We ran GGA-PBE on cubic Ba₂BiTaO₆ and found that its volume is 16.4 Å³ per atom.
When trigonal ordered W₀.₅Mo₀.₅S₂ (P-3m1) ((0001) biaxial strain, ε = -0.5%) is calculated with SevenNet-0+D3(BJ) (machine-learned potential), the volume is 17.0 Å³ per atom.
When Cs4WSO6 (P3) is calculated with LDA, the volume is 23.9 Å³ per atom.
When Ca3PBi (Pmm2) is calculated with SevenNet-l3i5 (machine-learned potential), the volume is 35.0 Å³ per atom.
When monoclinic Na₃GaO₃ (C2/m) is calculated with GGA-PBE, the volume is 14.2 Å³ per atom.
We ran r2SCAN+rVV10 on SnMoS4 (P2/m) and found that its volume is 20.9 Å³ per atom.
When monoclinic Pt₂IrNiSi₄ (Pm) is calculated with MACE-MPA-0 (machine-learned potential), the volume is 14.3 Å³ per atom.
When rhombohedral NaNbO₃ (R3m) is calculated with GGA-PBE, the volume is 12.8 Å³ per atom. Experimentally, NaNbO3 (Pbcm) has a volume of 11.88 Å³/atom (diffraction).
When Ge4STe3 (Pm) is calculated with optB88-vdW, the volume is 28.1 Å³ per atom.
When orthorhombic Cu₂CoSnS₄ (Fmm2) (uniaxial [001] strain of +2%) is calculated with GGA-PBE, the volume is 20.2 Å³ per atom. Measurements on unstrained Cu2CoSnS4 (I-42m) find a volume of 19.63 Å³/atom (diffraction).
We ran GGA-PBE on rhombohedral GaN (R-3m) and found that its volume is 12.5 Å³ per atom. Experiment gives GaN (P63mc) a volume of 11.52 Å³/atom (diffraction).
When wurtzite CdSe (P6₃mc) ((0001) biaxial strain, ε = +0.75%) is calculated with GGA-PBE, the volume is 30.0 Å³ per atom. When unstrained CdSe (P63mc) is measured, the volume is 28.05 Å³/atom (diffraction).
We ran GGA-PBE on Er9Fe10Ge10 (Immm) and found that its volume is 17.3 Å³ per atom.
We ran GGA-PBEsol on Mn6ZnGeC2 (P4/mmm) and found that its volume is 10.7 Å³ per atom.
When rhombohedral ordered AlP₀.₅As₀.₅ (R3m) ((0001) biaxial strain, ε = +0.5%) is calculated with GGA-PBEsol, the volume is 21.8 Å³ per atom.
We ran MACE-MPA-0 (machine-learned potential) on cubic MgCdTi₄O₈ (F-43m) and found that its volume is 11.7 Å³ per atom.
When cubic Na₆AsPO₈ (P23) (2.5 GPa) is calculated with PET-OMat-S (machine-learned potential), the volume is 13.3 Å³ per atom.
When rhombohedral KLiNb₂O₆ (R32) is calculated with MS2, the volume is 12.0 Å³ per atom.
We ran GGA-PBEsol on tetragonal LaMnAu₂ (P4/mmm) ((001) biaxial strain, ε = -1%) and found that its volume is 19.9 Å³ per atom.
When orthorhombic SrPb (Cmcm) (uniaxial [100] strain of +2%) is calculated with MACE-MPA-0 (machine-learned potential), the volume is 37.6 Å³ per atom. Experiment gives unstrained SrPb (Cmcm) a volume of 35.66 Å³/atom (diffraction).
When NiCu (Pmmn) is calculated with MACE-MPA-0 (machine-learned potential), the volume is 11.3 Å³ per atom.
We ran GGA-PBE on cubic Sr₄Bi₃ (I-43d) and found that its volume is 38.0 Å³ per atom. Experimentally, it has a volume of 36.81 Å³/atom (diffraction).
We ran GGA-PBEsol on La2ScAlO6 (P4/mmm) and found that its volume is 11.9 Å³ per atom.
We ran r²SCAN on hexagonal CdTe (input geometry: Cmc2_1, No. 36) and found that its volume is 35.3 Å³ per atom. Experiment gives CdTe (F-43m) a volume of 34.01 Å³/atom (diffraction).
We ran LDA on cubic HfIr₃ (Pm-3m) and found that its volume is 14.7 Å³ per atom. When HfIr3 (Pm-3m) is measured, the volume is 15.23 Å³/atom (diffraction).
We ran GGA-PBE on tetragonal YTaO₄ (P-4m2) and found that its volume is 11.7 Å³ per atom. In the lab, YTaO4 (P2/c) shows a volume of 12.25 Å³/atom (diffraction).
When tetragonal Rb₃TaO₈ (I-42m) is calculated with PET-OMat-S (machine-learned potential), the volume is 17.6 Å³ per atom. When it is measured, the volume is 16.76 Å³/atom (diffraction).
We ran GGA-PBEsol on tetragonal SrPbHfTiO₆ (I-4) ((100) biaxial strain, ε = +1%) and found that its volume is 12.9 Å³ per atom.
When hexagonal Sr₅Bi₃ (P6₃/mcm) is calculated with GGA-PBEsol, the volume is 37.3 Å³ per atom.
We ran MACE-MPA-0 (machine-learned potential) on monoclinic Ru₂Ni₂Cu (C2/m) ((100) biaxial strain, ε = -0.8%) and found that its volume is 12.4 Å³ per atom.
When hexagonal TiSb (P6₃/mmc) (from an initial WZ structure) is calculated with PET-OMAD-S (machine-learned potential), the volume is 25.8 Å³ per atom. In the lab, TiSb (P63/mmc) shows a volume of 22.91 Å³/atom (diffraction).
We ran GFN1-xTB (tight binding) on orthorhombic Bi2Se3 (Pnma) and found that its volume is 25.2 Å³ per atom. In the lab, it shows a volume of 28.11 Å³/atom (diffraction).